First-principles data

trigonal elemental selenium, at 1 gigapascals by LAK (remark: doubtful: it includes the strain energy of another functional's geometry) → enthalpy relative to the C2/m structure -348.1 meV/atom
Nb2MoRu3Si3 (Amm2) by DFT (r2SCAN) → formation energy -0.6 eV per atom
Fe₂Pt₃Ni₃ (P4mm, tetragonal) by DFT (PBE) → net magnetic moment 1.2 μB per atom
HfZr₂N₃ (P3̄m1, trigonal), ε_biax = +2% in the (0001) plane by DFT (PBE) → strain normal to the (0001) plane -1.684 %
AuTa (P4/mmm, tetragonal), in the unit cell of AuCu by DFT (PBEsol) → elastic constant C13 469.5 GPa, elastic constant C33 630.4 GPa, elastic constant C44 277.6 GPa, Poisson's ratio (Hill average) 0.375, longitudinal speed of sound in a polycrystal 5.367 km/s, transverse speed of sound in a polycrystal 2.400 km/s
ordered HgS₀.₅Se₀.₅ (P3m1, trigonal), (0001)-plane biaxial strain: -3%, cell clamped out of plane by r²SCANh (remark: doubtful: the run may have ended in a false, metastable or unconverged electronic or spin state) → theoretical band gap 0.0 eV
ordered BiSeI₀.₅Cl₀.₅ (Pmn2₁, orthorhombic), in the unit cell of Bi₂S₂ICl by HSE06@PBE → theoretical band gap 2.1 eV
ScInN2 (R-3m), +0.5% biaxial strain in the (0001) plane by PET-OMAD-S+D3(BJ) (machine-learned potential) → energy relative to the unstrained cell 0.788 meV/atom, mean in-plane stress, positive in tension 2.157 GPa
Na₅InSe₂S₂ (P2₁, monoclinic), +1% uniaxial strain parallel to [001] by DFT (PBEsol) → mean electron effective mass 0.23 electron masses
FeCo₂NiB₂ (Fmm2, orthorhombic), ε_biax = -1% in the (100) plane by DFT (PBE) → net magnetic moment 0.7 μB per atom
lead manganite (P6₃/mmc, hexagonal) by DFT (PBE) → volume 13 Å³ per atom
LaRu₂As₂ (I4/mmm, tetragonal), in the unit cell of LaRu₂Si₂ by WC+SOC → theoretical band gap 0.0 eV [measured: unstrained LaRu2As2 (I4/mmm): band gap = 0 eV (a metal, no gap)]
gamma-trilithium arsenate, ε_biax = -1.5% in the (001) plane by PBE0@PBE → theoretical smallest direct gap 6.877 eV
Hf₂ZrCrN₄ (Pmm2, orthorhombic) by DFT (PBE) → density 10.26 g/cm³, mean distance to the nearest neighbour 2.210 Å, lattice constant a 3.172 Å, lattice constant b 4.510 Å, lattice constant c 6.295 Å, mean distance from the Cr site to its 6 nearest neighbours 2.219 Å
Ta₂SbAsO₁₀ (Pm, monoclinic), at 10 gigapascals by DFT (PBE) (remark: doubtful) → density of states within about 0.4 eV of the Fermi level 0.050 states/eV per atom
InBAs₂ (P4̄m2, tetragonal), (001)-plane biaxial strain: +4.5%, cell clamped out of plane by DFT-LDA (remark: without LO-TO splitting) → highest zone-center phonon frequency 541 cm⁻¹